formula	symmetry	case	theory	remark	volume per atom [A^3/atom]	experiment
3C-SiC	-	+2% uniaxial strain along [001]	Tersoff (force field)	-	10	unstrained SiC (F-43m): volume = 10.35 Å³/atom (diffraction)
SnGe4SiN8	Pm	-0.8% uniaxial strain along [100]	GGA-PBEsol	-	13	-
Ba2N	No. 166	-	PBE+D3(BJ)	-	34	volume = 35.03 Å³/atom (293 K, diffraction)
HfO2	No. 29	-	GGA-PBE	doubtful	11	HfO2 (P21/c): volume = 11.53 Å³/atom (diffraction)